Computed values

Within DFT (PBEsol), BaCaPb [Pnma] (at 1 GPa) is found to have a computed smallest direct gap of 0.194 eV.
CaBi2HfO6 [R3] (at 8 GPa) was studied in RS-DDH, where its computed smallest direct gap equals 4.587 eV and its median energy of the optical transitions equals 8.068 eV.
Within PBEsol+D3, InAl5SbAs5 [P3m1] is found to have a computed smallest direct gap of 0.518 eV.
Within evGW0@r²SCAN, Ba2TiO2S2 [P21/m] is found to have a computed smallest direct gap of 5.154 eV.
ordered Si0.375Ge0.625O2 [P1] was studied in HSE12, where its computed smallest direct gap equals 6.657 eV.
C3H5ClN2O [P21/c] was studied in HSE06+D3, where its computed smallest direct gap equals 5.942 eV and its hole mass (harmonic mean over directions) equals 3.318 m_e.
Within HSE06+D3, IBr3 [P-1] (at 3 GPa) is found to have a computed smallest direct gap of 1.880 eV and a hole mass (harmonic mean over directions) of 1.589 m_e.
BeHgZn2S4 [R3m] was studied in CAM-B3LYP, where its computed smallest direct gap equals 5.279 eV.
Within optB88-vdW, thallium(I) nitrite (TlNO2) [P3121] (+1.2% biaxial strain in the (0001) plane) is found to have a computed smallest direct gap of 1.815 eV.
Within HSE06 hybrid DFT, NaCdBr3 [R-3] is found to have a computed smallest direct gap of 4.335 eV.
copper aluminum telluride (CuAlTe2) [I-42d] was studied in PBEsol+D3, where its computed smallest direct gap equals 1.021 eV. As measured, CuAlTe2 (I-42d) has a band gap of 2.06 eV (chalcopyrite, 300 K).
ordered CsBa0.5Sr0.5TeF [P4mm] (at 3 GPa) was studied in HSE06 hybrid DFT, where its computed smallest direct gap equals 1.861 eV.
C3H12GaN [R3m] (at 6 GPa) was studied in HSEsol, where its computed smallest direct gap equals 6.698 eV.
powellite (calcium molybdenum oxide) (+1.6% biaxial strain in the (100) plane, other dimensions held) was studied in HSE06 hybrid DFT, where its computed smallest direct gap equals 5.056 eV, its hole mass (harmonic mean over directions) equals 2.213 m_e, its energy relative to the unstrained cell equals 3.063 meV/atom and its mean in-plane stress, positive in tension equals 2.628 GPa. In the lab, unstrained CaMoO4 (I41/a) shows a band gap of 4.76 eV (single crystal, optical absorption edge).
Within HSE06 hybrid DFT, Mg3La2O6 [R3m] is found to have a computed smallest direct gap of 2.474 eV and a hole mass (harmonic mean over directions) of 2.514 m_e.
Rb2MgHgF6 [Fm-3m] was studied in HSE06 hybrid DFT, where its computed smallest direct gap equals 4.943 eV.
Within MN12-SX, alpha-tetrafluoromethane (+0.5% biaxial strain in the (001) plane) is found to have a computed smallest direct gap of 11.84 eV.
MgHg2Zn2Te5 [C2221] was studied in revPBE0, where its computed smallest direct gap equals 1.774 eV.
ordered In0.25Al0.75P0.25Sb0.75 [R3m] was studied in r2SCAN meta-GGA, where its computed smallest direct gap equals 0.642 eV.
Cd7BeSeTe7 [R3m] was studied in HSE06 hybrid DFT, where its computed smallest direct gap equals 1.218 eV.
Within TPSSh, Al7Sb5As2 [R3m] is found to have a computed smallest direct gap of 1.228 eV.
Within r²SCAN+D3(BJ), perfluoronaphthalene (C10F8) (at 1.5 GPa) is found to have a computed smallest direct gap of 3.218 eV.
Within SOGGA11-X, LaY3Ge2Mo2O16 [C2] is found to have a computed smallest direct gap of 5.854 eV.
CuInCr4Se8 [F-43m] (spins up-up-down-down) was studied in r2SCAN meta-GGA, where its computed smallest direct gap equals 0.717 eV.
Cs2PdF3Br [Amm2] was studied in DD-r²SCANH, where its computed smallest direct gap equals 5.613 eV.
CsRbAgBi [Ama2] was studied in HSE06 hybrid DFT, where its computed smallest direct gap equals 1.250 eV, its shear modulus (Hill average) equals 5.58 GPa, its Young's modulus (Hill average) equals 14.71 GPa, its energy relative to the P21/m structure equals 5.38 meV/atom, its Poisson's ratio (Hill average) equals 0.317 and its longitudinal speed of sound in a polycrystal equals 2.012 km/s.
Mg2RuH6 [Fm-3m] (at 12 GPa) was studied in MS2, where its computed smallest direct gap equals 3.797 eV.
Al4BP5 [R3m] was studied in HSE06 hybrid DFT, where its computed smallest direct gap equals 1.881 eV and its hole mass (harmonic mean over directions) equals 0.351 m_e.
Within GLLB-SC, germanium(II) fluoride (GeF2) [P4/nmm] is found to have a computed smallest direct gap of 5.943 eV.
Within DD-RSH-CAM, Mg2BiSbN4 [Pmn21] is found to have a computed smallest direct gap of 2.527 eV.
In2Al4As5Sb [P3m1] (on the lattice of In2Al4P5Sb) was studied in M06-SX, where its computed smallest direct gap equals 1.700 eV.
A 2D sheet of ordered BiOCl0.5Br0.5 (-2% biaxial strain in its plane) was studied in DFT-LDA, where its computed smallest direct gap equals 3.195 eV.